Calculated properties

With MACE-MPA-0 (machine-learned potential), we obtain for Mn2Ag3Ni3 (P-4m2) a volume of 14 Å³ per atom.
In the lab, unstrained VSi2 (P6422) shows a volume of 12.82 Å³/atom (diffraction). Calculations on C40 VSi2 (P6422) (-4.5% biaxial strain in the (10-10) plane) with LDA yield a volume of 11 Å³ per atom.
With PBE, we obtain for CoPtGeSi (P21) (-2.4% uniaxial strain parallel to [100]) a longest distance from Pt to its first shell of neighbours of 2.971 Å and a mean transverse strain of 1.071 %.
With EAM (force field), we obtain for TaMo6 (Fmmm) (+2% uniaxial strain parallel to [010]) a volume of 16 Å³ per atom.
Calculations on Ga2NP (R3m) (at the lattice parameters of Al2NP) with PBE+D3(BJ) yield a density of states within about 0.2 eV of the Fermi level of 0.074 states/eV per atom.
Calculations on ordered CoGe0.5Si0.5 (P4/mmm) with PBE yield a volume of 12 Å³ per atom.
With MACE-MPA-0 (machine-learned potential), we obtain for RuCo2Si6 (P-3m1) a volume of 14 Å³ per atom.
Calculations on YInN2 (P4/nmm) (+1.5% biaxial strain in the (001) plane) with r2SCAN (remark: without LO-TO splitting) yield a highest zone-center phonon frequency of 640 cm⁻¹.
With r2SCAN, we obtain for NiAg3 (I4/mmm) (remark: doubtful) a density of states within about 0.2 eV of the Fermi level of 0.444 states/eV per atom.
With PBEsol, we obtain for ordered Ta0.5Nb1.5CN (I4/mmm) a density of states within about 0.2 eV of the Fermi level of 0.408 states/eV per atom.
In experiments on NbN (phase not stated), the formation enthalpy is -237.7 kJ/mol (298 K). Calculations on NbN (P-62m) with PBE yield a formation energy of -1.2 eV per atom.
Calculations on LaYTe6 (Amm2) (under biaxial strain of +1% in the (001) plane) with PBE+D3(BJ) yield a longest distance from Te to its first shell of neighbours of 3.376 Å and a strain normal to the (001) plane of -0.618 %.
Calculations on Sc3YB2N6 (Cm) (under biaxial strain of -2% in the (100) plane) with LDA yield a calculated band gap of 1.9 eV.
With PBEsol, we obtain for Co4GeTi (P-6m2) a density of states within about 0.2 eV of the Fermi level of 1.086 states/eV per atom and a largest spin moment on one atom of 0.003 μB.
Calculations on ordered YSc0.5In0.5N2 (I4/mmm) with PBE0 yield a calculated band gap of 2.0 eV.
Calculations on Bi2OTe2 (P4/nmm) with MACE-MPA-0 (machine-learned potential) yield a formation energy of -0.6 eV per atom.
Calculations on B2 W0.5Mo0.5 with PBEsol (remark: doubtful: it includes the strain energy of another functional's geometry) yield a formation energy of 0.0 eV per atom.
When WTe2 (6-layer polytype, Pmn21) is measured, the band gap is 0.03 eV (film, doped, 2 layers, 10 K, ARPES). With GW (G₀W₀@PBE), we obtain for 2H-WTe2 (P63/mmc) a calculated band gap of 1.1 eV.
Calculations on beta-Y2Si2O7 (C2/m) with PBE (remark: without LO-TO splitting) yield a highest zone-center phonon frequency of 1040 cm⁻¹.
Calculations on Ga5P3As2 (R3m) with vdW-DF2 yield a hole mass (harmonic mean over directions) of 0.124 m_e.
With PBEsol, we obtain for TiMoN2 (P63/mmc) a volume of 10 Å³ per atom.
Calculations on Al3PAs2 (P3m1) with PBE+D3(BJ) yield a mean electron effective mass of 0.33 electron masses.
In the lab, unstrained KFeSe2 (C2/c) shows an ordered moment of 3 μB (powder, for Fe, neutron diffraction). With PBEsol, we obtain for KFeSe2 (C2/c) (under biaxial strain of +0.75% in the (001) plane) a largest spin moment on one atom of 2.698 μB, an energy relative to the unstrained cell of 0.261 meV/atom and a mean in-plane stress, positive in tension of 0.283 GPa.
Calculations on Ta2WGe6 (C222) with PBE yield a formation energy of -0.1 eV per atom.